DFT results

With GGA-PBEsol, we obtain for CdBa2TeS6 in #87 (at p = 1.5 GPa) a volume per atom of 25 A^3/atom.
Calculations on FeCoPtNi in Pmmm (+1.6% biaxial strain in the (001) plane) with SevenNet-l3i5 (machine-learned potential) yield a volume per atom of 12 A^3/atom.
Calculations on MnFePt2Ni4 in Pmmm with PET-OMat-S (machine-learned potential) yield a volume per atom of 13 A^3/atom.
With PET-OMat-S (machine-learned potential), we obtain for Ti3Ta3C4Si2 in P3m1 a volume per atom of 13 A^3/atom.
Calculations on Mo2Sr3O9 in #167 with LDA yield a volume per atom of 12 A^3/atom.
With GGA-PBEsol, we obtain for GaScMgO4 in #160 ((0001) in-plane biaxial strain of -0.8%) a volume per atom of 11 A^3/atom.
Calculations on PdTi2TaSi4 in #47 (at p = 10 GPa) with GGA-PBEsol yield a volume per atom of 14 A^3/atom.
With GGA-PBE, we obtain for β-yttrium disilicate (uniaxially strained by +0.8% along [001]) a volume per atom of 13 A^3/atom. As measured, unstrained Y2Si2O7 (C2/m) has a volume of 12.92 Å³/atom (280 K, diffraction).